trigonal NbGaC2 [P-3m1] / PET-OMAD-S (machine-learned potential) (remark: without LO-TO splitting) / highest zone-center phonon frequency 668 cm⁻¹
tetragonal Hf3Si5C8 [P-4] / PET-OMAD-S (machine-learned potential) (remark: without LO-TO splitting) / highest zone-center phonon frequency 788 cm⁻¹
tetragonal ZnHg4S5 [I-4m2] / Stillinger-Weber (force field) (remark: without LO-TO splitting) / highest zone-center phonon frequency 430 cm⁻¹
trigonal WSSe [P-3m1], uniaxial ε_[1-100] = +2.4%, ε⊥ = 0 / PBE+D3(BJ) (remark: without LO-TO splitting) / highest zone-center phonon frequency 417 cm⁻¹ [measured: WSSe (Janus 2H-type monolayer, P3m1): highest zone-centre phonon = 423 cm⁻¹ (monolayer, 10 K, Raman)]
zinc-blende SiGe / PET-OMAD-S (machine-learned potential) (remark: without LO-TO splitting) / highest zone-center phonon frequency 402 cm⁻¹ [measured: Si0.5Ge0.5 (diamond-type random alloy, Fd-3m): highest zone-centre phonon = 490 cm⁻¹ (film, 300 K, Raman scattering)]
Pd2HgAg [C2/m] / PET-OMat-S (machine-learned potential) (remark: without LO-TO splitting) / highest zone-center phonon frequency 183 cm⁻¹
monoclinic Cd2Hg6S7Se [Cm] / PET-OMAD-S (machine-learned potential) (remark: without LO-TO splitting) / highest zone-center phonon frequency 285 cm⁻¹
trigonal GeTi3O8 [P312], -3% [0001] uniaxial strain / GFN1-xTB (tight binding) (remark: without LO-TO splitting) / highest zone-center phonon frequency 928 cm⁻¹